First-principles data

MgCdZn2Te4 (R3m) / r²SCAN+D3(BJ) / directionally averaged hole effective mass (harmonic mean) 0.323 mₑ
Mg<sub>2</sub>TaCu intermetallic (I4/mmm) / BLYP / enthalpy of formation 0.19 eV atom⁻¹
Ag<sub>2</sub>RhCu intermetallic (P4mm) / PBEsol / bulk modulus 158 GPa
Nb2As (I4/mmm) / HSE06 / lowest zone-center optical phonon frequency (negative if imaginary) 86.94 1/cm
Sc<sub>4</sub>Sb<sub>3</sub>Se (Pm-3m) / PBEsol / DOS within ~0.2 eV of E<sub>F</sub> 0.300 states/eV per atom / Hill shear modulus 41.97 GPa / isotropic Young's modulus in the Voigt–Reuss–Hill (VRH) scheme 106.2 GPa / stiffness matrix element C11 176.5 GPa / stiffness matrix element C12 24.89 GPa / stiffness matrix element C44 27.62 GPa
disodium peroxide (P6<sub>3</sub>/mmc) / PBEsol / mean atomic volume 12.4 Å³ per atom; vs measured: NaO (P-62m): volume = 12.48 Å³/atom (diffraction)
Ti<sub>3</sub>N<sub>2</sub> (titanium nitride) (R-3c), constrained to the Zr<sub>3</sub>N<sub>2</sub> lattice / HSE12 / calculated band gap 0.00 eV
LaRu2Zn2C (P4/mmm) / PBEsol / bulk modulus 164 GPa
ZnS (P3m1), +2% biaxial strain in the (10-10) plane / HSE06 / lowest zone-center optical phonon frequency (negative if imaginary) 27.31 1/cm
Ti<sub>2</sub>HfSb (titanium hafnium antimonide) (P4/mmm) / optB88-vdW / mean atomic volume 19.5 Å³ per atom
MgBe<sub>3</sub>Se<sub>4</sub> (magnesium beryllium selenide) (P6<sub>3</sub>mc) / PET-OMat-S+D3(BJ) (machine-learned potential) / bulk modulus 70 GPa
Al4P3As (Amm2), -3% biaxial strain in the (010) plane / SCAN0 / calculated band gap 2.52 eV
Heusler Co<sub>2</sub>TiSi / LDA / lowest zone-center optical phonon frequency (negative if imaginary) 213.0 1/cm
Ni2In-type CoMnGe, +2.4% equibiaxial strain in (10-10), other strain components zero / r2SCAN / calculated band gap 0.00 eV
orthorhombic platinum monosilicide (Pnma) / r²SCAN+SOC / mean atomic volume 15.0 Å³ per atom; vs measured: volume = 14.79 Å³/atom (diffraction)
Al<sub>3</sub>Ga<sub>2</sub>BN<sub>2</sub>As<sub>4</sub> (Cm) / r2SCAN / enthalpy of formation -0.28 eV atom⁻¹
CsLaIn<sub>2</sub>I<sub>6</sub> (cesium lanthanum indium iodide) (R3), +0.8% (0001) biaxial strain / LDA / calculated direct gap E<sub>g</sub>,dir 2.112 eV
SnZn<sub>2</sub>SiN<sub>4</sub> (I-4), +2% (001) biaxial strain / r2SCAN (remark: without LO-TO splitting) / ω<sub>max</sub>(Γ) 784 1/cm
CaSbO2Cl (P21/m) / r2SCAN / mean Sb-site bond distance (CN = 4) 2.105 Å
Ga<sub>2</sub>Au<sub>2</sub>Te<sub>3</sub>Se (C2), -1.2% (001) biaxial strain / PBEsol / total energy per atom referenced to zero strain 1.890 meV per atom / mean biaxial stress (tension positive) -0.902 GPa
CrPbS<sub>2</sub> (chromium lead sulfide) (R-3m) / PBEsol / stiffness matrix element C12 47.43 GPa / stiffness matrix element C13 41.28 GPa / stiffness matrix element C33 160.8 GPa / stiffness matrix element C44 5.24 GPa / maximum local spin moment 2.605 Bohr magnetons / Poisson's ratio (Voigt–Reuss–Hill average) 0.385
TlK<sub>2</sub>AsCl<sub>6</sub> (R3), +0.8% (11-20) biaxial strain / PBEsol / mean atomic volume 30.8 Å³ per atom
Zr<sub>2</sub>AuB<sub>2</sub> (zirconium gold boride) (Cmmm) / PBEsol / calculated band gap 0.00 eV
CsHHfF<sub>6</sub> (P1) / HSE06 / enthalpy of formation -3.23 eV atom⁻¹